Calculated properties

| Crystal | Space group | System | Theory | Remark | Highest zone-center phonon [cm⁻¹] | experiment |
|---|---|---|---|---|---|---|
| MgNa<sub>2</sub>SiSe<sub>4</sub> | I-42m | - | r²SCAN | without LO-TO splitting | 437 | - |
| ZnGeO<sub>3</sub> ilmenite | - | +3% biaxial strain in the (11-20) plane, other dimensions held | PBEsol | without LO-TO splitting | 643 | - |
| CuCd<sub>2</sub>InS<sub>4</sub> | I-42m | - | HISS | without LO-TO splitting | 330 | - |
| Ba<sub>2</sub>HfS<sub>2</sub>Se<sub>2</sub> | I4/mmm | -1.2% biaxial strain in the (001) plane | PET-OMat-S (machine-learned potential) | without LO-TO splitting | 351 | - |
| Ag<sub>2</sub>B<sub>2</sub>TeS<sub>2</sub>Se | C2 | +3.6% biaxial strain in the (001) plane, other dimensions held | r²SCAN | without LO-TO splitting | 616 | - |
| φ-AgIn2 | I4/mcm | at 2 GPa | HSE06 | without LO-TO splitting | 189 | - |
| Ti<sub>4</sub>Bi<sub>2</sub>Sb<sub>5</sub>As | Amm2 | -1.2% biaxial strain in the (010) plane | PET-OMat-S (machine-learned potential) | without LO-TO splitting | 267 | - |
| CsNaTa2O6 | Fm-3m | - | MACE-MPA-0+D3(BJ) (machine-learned potential) | without LO-TO splitting | 852 | - |
| rhombohedral CsLi2AsBr6 | R-3, rhombohedral | - | r2SCAN+D3(BJ) | without LO-TO splitting | 292 | - |
| TaNbCo4Al6 | I4/mmm | on the lattice of TaNbRh4Al6 | r²SCAN | without LO-TO splitting | 350 | - |
| InGa<sub>4</sub>As<sub>2</sub>Sb<sub>3</sub> | Imm2 | - | r²SCAN | without LO-TO splitting | 250 | - |
| La<sub>2</sub>PtSe | R-3m | - | PET-OMat-S (machine-learned potential) | without LO-TO splitting | 136 | - |
| CuH<sub>4</sub>WNS<sub>4</sub> | I-4 | - | HSE06+D3(BJ) | without LO-TO splitting | 3427 | - |
| Heusler TiPd<sub>2</sub>Sn | - | - | PBEsol | without LO-TO splitting | 180 | - |
| HfZrMn4 | F-43m | +0.5% uniaxial strain along [110] | PBEsol | without LO-TO splitting | 330 | - |
| LaPtGe<sub>3</sub> | I4mm | +1.5% uniaxial strain along [001] | PBEsol | without LO-TO splitting | 235 | - |
| TaS | P63/mmc | - | LDA | without LO-TO splitting | 403 | - |
| CsAcOSe | R3m | - | PBEsol | without LO-TO splitting | 275 | - |
| KNaLiVS4 | I-4 | - | r²SCAN | without LO-TO splitting | 471 | - |
| Cd<sub>4</sub>Zn<sub>2</sub>S<sub>3</sub>Se<sub>3</sub> | P3m1 | - | MACE-MPA-0 (machine-learned potential) | without LO-TO splitting | 290 | - |
| In<sub>2</sub>Al<sub>2</sub>N<sub>3</sub>P | Pmm2 | - | PET-OMAD-S (machine-learned potential) | without LO-TO splitting | 617 | - |
| Ta<sub>2</sub>O<sub>5</sub> | Cmmm | -1% biaxial strain in the (001) plane | PBEsol | without LO-TO splitting | 901 | - |
| wurtzite ZnS | - | +2% biaxial strain in the (10-10) plane | PBEsol | without LO-TO splitting | 321 | unstrained ZnS (F-43m): highest zone-centre phonon = 277.5 cm⁻¹ (16 K, Raman scattering) |
| ZrFeRhGa | F-43m | at 3 GPa | r²SCAN | without LO-TO splitting | 241 | - |
| Zr<sub>2</sub>Pt<sub>2</sub>GaSb | I-42d | - | r²SCAN | without LO-TO splitting | 236 | - |
| L12 Fe<sub>3</sub>Pt | - | +2.4% biaxial strain in the (110) plane | MEAM (force field) | without LO-TO splitting | 229 | - |
| KInO<sub>2</sub> | P6<sub>3</sub>/mmc | - | SevenNet-0 (machine-learned potential) | without LO-TO splitting | 466 | - |
| Ba<sub>2</sub>AlNbO<sub>6</sub> | Fm-3m | - | MACE-MPA-0 (machine-learned potential) | without LO-TO splitting | 731 | - |
| shcherbinaite (V<sub>2</sub>O<sub>5</sub>) | - | +4.5% uniaxial strain along [010], other dimensions held | MACE-MPA-0 (machine-learned potential) | doubtful: it relaxed to a cell whose proportions differ from the given one's by over 8%; without LO-TO splitting | 1015 | unstrained V2O5 (layered V2O5 (PDF 41-1426), Pmmn): highest zone-centre phonon = 996 cm⁻¹ (powder, operando Raman spectroscopy) |
| Zr<sub>5</sub>Hg | P4/mmm | - | HSE06 | without LO-TO splitting | 190 | - |
| AlNbO4 | I-4m2 | -2% biaxial strain in the (001) plane | PBEsol | without LO-TO splitting | 754 | - |
| Ni<sub>2</sub>In<sub>3</sub> | P-3m1 | +0.8% uniaxial strain along [11-20] | MACE-MPA-0 (machine-learned potential) | without LO-TO splitting | 192 | - |